Experimentally, AgBiO3 (R-3) has a volume of 14.81 Å³/atom (diffraction). With DFT (r2SCAN), we obtain for AgBiO3 (silver bismuthate) (R-3) a volume of 14.7 Å³/atom. Calculations on InGaAl2O6 (Cm) with DFT-PBEsol yield a volume of 10.8 Å³/atom. When NaPb (I41/acd) is measured, the volume is 31.04 Å³/atom (diffraction). With MACE-MPA-0 (machine-learned potential), we obtain for NaPb (P4/mmm) a volume of 29.2 Å³/atom. With SevenNet-0 (machine-learned potential), we obtain for NbSb3O10 (Cm) a volume of 14.5 Å³/atom.